- Ni3Cu (R-3m): PBE a 2.502 Å, lattice parameter c 24.62 Å, mass per unit volume 8.941 g/cm3, mean nearest-neighbor separation 2.485 Å, shortest Ni–X distance (X any atom) 2.480 Å
- HfTiO$_4$ (No. 113): PBE lowest optical-branch frequency at the BZ center (negative for an imaginary mode) -43.86 cm⁻¹, ⟨ε$_∞$⟩ 6.086, n$_{avg}$ (long-wavelength limit, mean over directions) 2.467, extraordinary minus ordinary refractive index 0.150 [experiment: HfTiO4 (orthorhombic, Pbcn): refractive index 2.2 (film, at 550 nm, annealed, XPS Hf:Ti 0.38:0.62)]
- BN, two-dimensional crystal: PBE0@PBE theoretical energy band gap 6.34 eV
- AlTaO$_4$ (No. 13): LAK theoretical direct band gap 4.635 eV
- AgVS$_3$ (No. 161): MACE-MPA-0 (machine-learned potential) lowest optical-branch frequency at the BZ center (negative for an imaginary mode) 58.64 cm⁻¹
- Al$_2$InN$_3$ (No. 164): PBEsol+D3 (remark: doubtful) directional harmonic mean hole mass ⟨1/m$_h$*⟩⁻¹ 0.776 mₑ
- SnSi$_7$ (No. 215): GW (G0W0 from PBE) theoretical energy band gap 0.68 eV
- Ga$_4$P$_2$AsSb (No. 160): GFN1-xTB (tight binding) (remark: without LO-TO splitting) highest phonon wavenumber at q = 0 (without LO–TO splitting) 330 cm⁻¹
- MgHg$_2$N$_2$ (No. 164): LDA (remark: doubtful: it includes the strain energy of another functional's geometry) E$_f$ 0.39 eV per atom
- In7GaTe4Se4 (Pm), +1% uniaxial strain along [100]: r2SCAN+D3(BJ) theoretical direct band gap 0.437 eV
- Cd$_4$HgS$_5$ (No. 156), +1.6% uniaxial strain along [0001]: PBEsol V/N 25.1 Å³ per atom
- wurtz-stannite Li$_2$CdSnS$_4$: PBE0@PBE theoretical direct band gap 3.744 eV [experiment: band gap 3.26 eV (powder, diffuse reflectance)]
- Sr$_3$MnSb$_2$O$_9$ (No. 194): r²SCAN total magnetic moment per atom 0.33 μB per atom
- BaAlGe (P-6m2), +1.5% biaxial strain in the (0001) plane: PET-OMAD-S (machine-learned potential) (remark: without LO-TO splitting) highest phonon wavenumber at q = 0 (without LO–TO splitting) 314 cm⁻¹
- B2 NiTi (No. 221): PBEsol a 2.970 Å, mass per unit volume 6.758 g/cm3, mean nearest-neighbor separation 2.572 Å [experiment: a = 3.01 Å (A2, probably ordered as B2 type), density 6.45 g/cm³ (high-temperature phase, Nitinol, near-equiatomic)]
- WMo3S8 (Pmm2), +2.4% biaxial strain in the (010) plane: PBE+D3(BJ) a 3.225 Å, b lattice parameter 11.99 Å, lattice parameter c 5.586 Å, mass per unit volume 5.598 g/cm3, mean nearest-neighbor separation 2.416 Å, minimum distance from W to its nearest neighbors 2.413 Å